crystal; space group; system; experimental value; functional; remark; result
monoclinic Cd3Zn2STe4; Cm, No. 8; -; -; PBEsol; -; volume per atom 29.5 Å3/atom
orthorhombic Cu2HgSiS2Se2; Fmm2, No. 42; -; -; PBEsol; -; volume per atom 20.4 Å3/atom
hexagonal Mg2PtZn intermetallic; P63/mmc, No. 194; -; -; PBEsol; -; frequency of the lowest Γ-point optical mode (negative values denote imaginary frequencies) 62.91 cm-1
rhombohedral ordered Sc0.5In0.5N; R-3m, No. 166; +0.75% (0001) biaxial strain; -; r2SCAN; -; "energy difference ΔE with respect to the unstrained lattice 1.718 meV per atom; mean biaxial stress (tension positive) 3.338 GPa"
PdNi2AgSn2; Cmmm; +2.4% biaxial strain in the (100) plane, other dimensions held; -; PET-OMat-S (machine-learned potential); -; frequency of the lowest Γ-point optical mode (negative values denote imaginary frequencies) 37.53 cm-1
trigonal Ta2Re2S7Se; P3m1, No. 156; -; -; r2SCAN+D3(BJ); -; volume per atom 19.0 Å3/atom
NaCl-type BaO; -; pressure: 1 GPa; -; LC-ωPBE; -; volume per atom 20.9 Å3/atom
BaNiCuSi; P-6m2; -; -; PET-OMat-S (machine-learned potential); -; "elastic stiffness constant C44 8.66 GPa; Hill-averaged Poisson ratio 0.335; longitudinal wave speed cL in a polycrystal 4.112 km s⁻¹; isotropic aggregate VS 2.051 km s⁻¹; θD from the mean sound velocity 249.0 K"
rhombohedral BaSrLaRuO6; R3, No. 146; uniaxial strain ε = +1.5% along [11-20]; -; HSE06; not the ground state; calculated VBM–CBM gap 2.28 eV
monoclinic Cs2Cd2BrCl5; Cm, No. 8; -; -; PBEsol; -; volume per atom 29.0 Å3/atom
Ta5Pd2; I4/mmm; +2.4% biaxial strain in the (001) plane; -; PBEsol+SOC; -; DOS near EF (about ±0.2 eV) 0.924 states/eV per atom
monoclinic wolframite ScNbO4; -; -; -; PBEsol; -; volume per atom 11.5 Å3/atom
orthorhombic MnAu5 intermetallic; Cmmm, No. 65; fixed MnPd5 cell; -; r2SCAN+rVV10; -; magnetization M 0.73 Bohr magnetons per atom
tetragonal AuInAg2 intermetallic; P4mm, No. 99; fixed AuInSn2 cell; -; HISS+SOC; doubtful: it relaxed to a cell whose proportions differ from the given one's by over 8%; calculated VBM–CBM gap 0.00 eV
NbVPt2; P4/mmm; -; -; PBEsol; -; "elastic stiffness constant C13 176.5 GPa; elastic stiffness constant C33 447.1 GPa; elastic stiffness constant C44 169.8 GPa; Hill-averaged Poisson ratio 0.271; longitudinal wave speed cL in a polycrystal 5.492 km s⁻¹; isotropic aggregate VS 3.076 km s⁻¹"
SrZn2N2; P-3m1; -; band gap 1.6 eV (powder); AM05; -; calculated VBM–CBM gap 0.58 eV